{"formula": "lanthanum titanium trioxide", "sg": "P3m1", "experimental value": "LaTiO3 (phase not stated): saturation moment per atom = 0.0014 μB (polycrystal, 4.2 K, weak ferromagnet, approximate value)", "xc": "DFT-PBEsol", "magnetization M [μB per atom]": 0.20}
{"formula": "lithium iron(II) chloride", "sg": "Cmmm", "xc": "PET-OMat-S (machine-learned potential)", "bulk modulus K [GPa]": 23}
{"formula": "BaSrHf2O6", "sg": "Imm2", "xc": "DFT-PBEsol", "remark": "doubtful: it includes the strain energy of another functional's geometry", "heat of formation [eV per atom]": -3.40}
{"formula": "beta-nickel monoaluminide", "experimental value": "volume = 11.96 Å³/atom (diffraction)", "xc": "AM05", "V/N [A^3/atom]": 11.7}
{"formula": "MgCaH₄", "sg": "P2₁/m", "case": "-0.75% biaxial strain in the (010) plane", "xc": "DFT (LDA)", "remark": "doubtful: it relaxed to a cell whose proportions differ from the given one's by over 8%", "strain energy per atom [meV per atom]": 0.341, "mean in-plane stress (negative in compression) [GPa]": -0.762}
{"formula": "VTiSi₄", "sg": "F222", "xc": "MS2", "density of states within about 0.2 eV of the Fermi energy [states/eV per atom]": 0.320}
{"formula": "MgPbS₂", "sg": "R3m", "xc": "DFT-PBEsol", "average electron effective mass [m_e]": 0.54}
{"formula": "SbNbTe₄", "sg": "P6̄m2", "case": "at 1 GPa", "xc": "optB88-vdW", "density of states within about 0.2 eV of the Fermi energy [states/eV per atom]": 0.857}
{"formula": "rock-salt RbBr", "sg": "Fm-3m", "xc": "WC", "harmonic mean of the directional hole effective masses [m_e]": 1.398}
{"formula": "MgCdSSe", "sg": "P3m1", "case": "+1% biaxial strain in the (11-20) plane", "xc": "DFT-PBEsol", "V/N [A^3/atom]": 25.7}
{"formula": "MgZn2-type Zn₂Ti", "experimental value": "volume = 15.19 Å³/atom (diffraction)", "xc": "PET-OMat-S (machine-learned potential)", "V/N [A^3/atom]": 15.2}
{"formula": "ZnMg₃O₄", "sg": "Pm3̄m", "case": "+1.2% uniaxial strain along [111]", "xc": "RPBE", "strain energy per atom [meV per atom]": 1.220, "applied uniaxial stress (σ > 0 for tension) [GPa]": 3.214}
{"formula": "Li₃Mg", "sg": "P6₃/mmc", "xc": "r2SCAN+SOC", "calculated band gap [eV]": 0.00}
{"formula": "MnV₃", "sg": "Cmmm", "xc": "PET-OMAD-S (machine-learned potential)", "V/N [A^3/atom]": 12.2}
{"formula": "cesium manganese iodide", "sg": "P6₃/mmc", "case": "+3% biaxial strain in the (0001) plane, other dimensions held", "experimental value": "unstrained CsMnI3 (P63/mmc): ordered moment = 3.7 μB (powder, for Mn, neutron diffraction)", "xc": "DFT-PBEsol", "largest on-site spin moment [Bohr magnetons]": 4.329}
{"formula": "GaInO₃ II", "case": "-1% biaxial strain in the (0001) plane", "xc": "DFT-PBEsol", "remark": "doubtful", "harmonic mean of the directional hole effective masses [m_e]": 1.686}
{"formula": "SnSiO4", "sg": "C2221", "case": "+2% biaxial strain in the (001) plane, other dimensions held", "xc": "MACE-MPA-0 (machine-learned potential)", "strain energy per atom [meV per atom]": 1.987, "mean in-plane stress (negative in compression) [GPa]": 0.876}
{"formula": "Ge₂Si₃", "sg": "Cm", "case": "-1% biaxial strain in the (010) plane", "xc": "Tersoff (force field)", "V/N [A^3/atom]": 20.7}
{"formula": "aluminum antimonide", "sg": "Immm", "experimental value": "AlSb (F-43m): volume = 28.86 Å³/atom (diffraction)", "xc": "DFT-PBEsol", "V/N [A^3/atom]": 23.3}
{"formula": "BST50", "sg": "Cm", "case": "-2% biaxial strain in the (001) plane", "xc": "DFT-PBEsol", "remark": "without LO-TO splitting", "maximum zone-center phonon frequency (no LO-TO splitting) [cm-1]": 767}
{"formula": "Mg₆S₅Se", "sg": "P3m1", "xc": "WC", "V/N [A^3/atom]": 23.1}
{"formula": "w-boron nitride", "sg": "P6₃mc", "case": "-2.4% uniaxial strain along [11-20]", "experimental value": "unstrained BN (phase not stated): band gap = 5.8 eV (298 K)", "xc": "GW (G0W0 from PBE)", "calculated band gap [eV]": 6.54}
{"formula": "PbHgS2", "sg": "P3m1", "xc": "DFT (LDA)", "V/N [A^3/atom]": 28.5}
{"formula": "Fe₅Mn₃", "sg": "Cmm2", "xc": "PET-OMat-S (machine-learned potential)", "heat of formation [eV per atom]": 0.04}
{"formula": "Zr₅NbN₆", "sg": "C2/m", "xc": "DFT-PBE", "density ρ [g/cm³]": 7.358, "average nearest-neighbor distance [Å]": 2.265, "a [Å]": 14.07, "lattice constant b [Å]": 3.228, "unit-cell edge length c [Å]": 6.464, "angle between the a and c axes of the conventional cell [deg]": 103.3}
{"formula": "Ni₂CoLa₃", "sg": "Pnma", "xc": "DFT-PBE", "a [Å]": 22.26, "lattice constant b [Å]": 4.085, "unit-cell edge length c [Å]": 5.936}
{"formula": "Al₂LuLaO₆", "sg": "P4/mmm", "case": "at 2.5 GPa", "xc": "DFT-PBEsol", "remark": "doubtful", "harmonic mean of the directional hole effective masses [m_e]": 0.839}
{"formula": "Al₃Ag₂Co", "sg": "P3m1", "case": "-3% uniaxial strain along [1-100], other dimensions held", "xc": "MACE-MPA-0 (machine-learned potential)", "strain energy per atom [meV per atom]": 6.821, "applied uniaxial stress (σ > 0 for tension) [GPa]": -4.992}
{"formula": "TaNbAl10", "sg": "P312", "case": "+0.75% biaxial strain in the (0001) plane", "xc": "DFT-PBE", "calculated band gap [eV]": 0.00}
{"formula": "SnBiSbS4", "sg": "R3m", "xc": "rev-vdW-DF2", "heat of formation [eV per atom]": -0.22}
{"formula": "AlB₅P₆", "sg": "Amm2", "case": "at 2 GPa", "xc": "DFT (LDA)", "density of states within about 0.4 eV of the Fermi energy [states/eV per atom]": 0.085}
{"formula": "In₂CuAu₃", "sg": "P6̄m2", "case": "at 12 GPa", "xc": "DFT-r2SCAN", "density of states within about 0.2 eV of the Fermi energy [states/eV per atom]": 0.171}